When zinc-blende CdTe in F-43m (+1% uniaxial strain along [111]) is calculated with GW (G₀W₀@PBE), the theoretical minimum vertical band gap is 1.421 eV. In the lab, unstrained CdTe (F-43m) shows a band gap of 1.56 eV (0 K).
When cubic LuGa3 in Pm-3m, cubic (+1.5% uniaxial strain along [111]) is calculated with DFT (PBE), the wavenumber of the lowest-lying optical phonon at the Brillouin zone centre (negative if imaginary) is 88.20 cm⁻¹.
When monoclinic SbTeI (antimony telluroiodide) in P21/c, monoclinic is calculated with PBE+D3(BJ), the theoretical band gap is 0.84 eV. In the lab, SbTeI (phase not stated) shows an optical gap of 1.25 eV (along c, E parallel to c).
We ran r²SCAN+rVV10 on tetragonal MnFePd2 in I-4m2, tetragonal and found that its cell volume per atom is 14.1 Å³/atom.
We ran DFT (PBE) on rhombohedral Ag3PS3 in R3c, rhombohedral (on the lattice of Ag3AsS3) and found that its CBM effective mass is 0.48 mₑ.
When hexagonal lanthana in P-3m1, trigonal (+4.5% shear strain between [1-100] and [11-20]) is calculated with DFT (PBEsol), the avg. NN distance rNN is 2.405 Å, the shortest O–neighbor distance in the first coordination shell is 2.347 Å and the longest O–neighbour distance in the first coordination sphere is 2.760 Å.
We ran DFT (r2SCAN) on antiperovskite Mn3GaC in Pm-3m, cubic (spins alternating (111) planes) and found that its net spin moment is 0.00 μB per atom. Experimentally, Mn3GaC (Pm-3m) has a saturation moment per atom of 0.6622 μB (powder, in a saturating field, 4.2 K, high-field magnetisation).
When monoclinic HfWZr2Si4 in Pm, monoclinic is calculated with PET-OMat-S (machine-learned potential), the formation enthalpy is -0.64 eV atom⁻¹.
We ran PET-OMAD-S (machine-learned potential) on SrZrB4C4 in P4/m and found that its C44 is 85.52 GPa, its Poisson's ratio (Hill) is 0.210, its polycrystalline P-wave velocity is 8.760 km s⁻¹, its speed of sound (shear waves, polycrystal) is 5.308 km s⁻¹ and its elastic-constant Debye temperature TD is 811.4 K.
We ran DFT (PBE) on rhombohedral Li2BiNbO6 in R3, rhombohedral and found that its theoretical minimum vertical band gap is 1.686 eV.
When rhombohedral Mg2TiSiO6 in R3, rhombohedral is calculated with DFT (PBE), the C13 is 79.60 GPa, the C33 is 284.4 GPa, the C44 is 81.81 GPa, the Poisson's ratio (Hill) is 0.267, the polycrystalline P-wave velocity is 8.989 km s⁻¹ and the speed of sound (shear waves, polycrystal) is 5.066 km s⁻¹.
When monoclinic CrFeCo2N4 in Cm, monoclinic (-1.5% biaxial strain in the (001) plane) is calculated with DFT (r2SCAN), the longest N–neighbour distance in the first coordination sphere is 1.870 Å and the strain component in the direction normal to (001) is 2.023 %.
When trigonal Mg2ZnO3 in P-3m1, trigonal (-1.5% uniaxial strain along [0001], other dimensions held) is calculated with PBEsol+D3(BJ), the theoretical minimum vertical band gap is 3.461 eV.
We ran GLLB-SC on tetragonal MgGeO3 (magnesium metagermanate) in P4mm, tetragonal and found that its theoretical minimum vertical band gap is 4.285 eV. Experiment gives MgGeO3 (Pbca) an optical gap of 5.68 eV (polycrystal, 295 K, diffuse reflectance).
When trigonal BaAlSiH in P3m1, trigonal is calculated with DFT (PBE), the lattice parameter along the a axis is 4.329 Å, the lattice parameter c is 5.213 Å, the crystal density is 3.797 g/cm³, the avg. NN distance rNN is 2.152 Å, the shortest Si–neighbor distance in the first coordination shell is 2.533 Å and the longest Si–neighbour distance in the first coordination sphere is 2.533 Å. As measured, it has a = 4.309 Å (powder).
When CuAl3 in P4/mmm is calculated with EAM (force field), the cell volume per atom is 15.5 Å³/atom.